Simulation summary

1. rutile titanium dioxide(100) surface in P4$_{2}$/mnm, 4.6 Å thick film: PBE+U EA 4.34 eV; vs expt.: TiO2 (rutile, P42/mnm): electron affinity 3.9 eV (approximate)
2. 2H-SSeW in P6$_{3}$mc, 2D slab, 1 monolayer: AM05 (remark: doubtful) EA 3.92 eV
3. GeO$_{4}$Si(001) surface in P$\bar{4}$2$_{1}$m, 16.7 Å thick film: PBEsol EA 5.44 eV
4. zinc-blende GaP in F-43m, (110) surface, 7.7 Å film: LAK EA 3.99 eV; vs expt.: electron affinity 3.74 eV ((110) face, photoemission ionisation energy less the band gap)
5. Br$_{5}$INa$_{2}$Re, 2D slab: HSE06 EA 4.60 eV
6. HgI2-type zinc chloride, 2D slab, 5-layer-thick film: PBE+D3(BJ) EA 3.77 eV
7. beta-Si3N4 in P63/m, (0001) surface, 4.4 Å film: HSE06@PBE EA 4.07 eV; vs expt.: Si3N4 (amorphous): electron affinity 2.1 eV
8. As2Se3 in C2/m, sheet, 2 layers: HSE06@PBE EA 4.21 eV
9. Mg$_{2}$Si (magnesium silicide), slab model of the (110) surface, ~11 Å thick: SCAN EA 3.57 eV
10. KO$_{2}$Sb(001) surface in C2/c, 11.5 Å thick film: PBE+D3(BJ) EA 2.55 eV
11. As$_{2}$Ga$_{3}$P(100) surface in Imm2, 5.9 Å thick film: r²SCAN EA 4.81 eV
12. As$_{3}$Ga$_{5}$P$_{2}$(100) surface in Imm2, 3.9 Å thick film: PBEsol EA 3.73 eV
13. α-GeSe in Pnma, sheet, 3 layers: LDA EA 3.91 eV; vs expt.: GeSe (Pnma): electron affinity 4.27 eV (ionisation energy less the band gap)
14. GaN (gallium nitride), (10$\bar{1}$0)-oriented surface, 5.6 Å thick film: PW91 EA 4.00 eV; vs expt.: electron affinity 4.06 eV ((10-10) face, scanning tunnelling spectroscopy in vacuum)
15. rock salt calcium sulfide(001) surface in Fm$\bar{3}$m, 11.3 Å thick film: PBEsol EA 2.56 eV
16. MoSe$_{3}$Te$_{3}$W$_{2}$, 2D slab: r²SCAN (remark: doubtful) EA 3.92 eV
17. Sr2HfTiO6 in I4/m, (100) surface, 5.6 Å film: PBEsol EA 1.76 eV
18. B1 scandium nitride(110) surface, 9.5 Å thick film: RPBE EA 2.36 eV
19. PbO (lead(II) oxide) in Pmn2$_{1}$, 2D slab, 2-layer-thick film: r2SCAN+rVV10 EA 2.48 eV
20. Ge$_{2}$N$_{4}$Si(010) surface in P2$_{1}$/m, 7.5 Å thick film: PBE EA 4.82 eV
21. C$_{2}$PtRb$_{2}$(11$\bar{2}$0) surface in P$\bar{3}$m1, 11.0 Å thick film: HSE06@PBE EA 1.16 eV
22. Al$_{2}$O$_{3}$ (alumina) in Pnnm, (010)-oriented surface, 9.7 Å thick film: PBE+D3(BJ) EA 4.14 eV; vs expt.: Al2O3 (amorphous): electron affinity 3 eV
23. SeTe(100) surface in C2, 11.0 Å thick film: PBEsol EA 4.81 eV
24. MoSSe in P$\bar{3}$m1, 2D slab, 1 monolayer: PBE0@PBE (remark: doubtful) EA 3.72 eV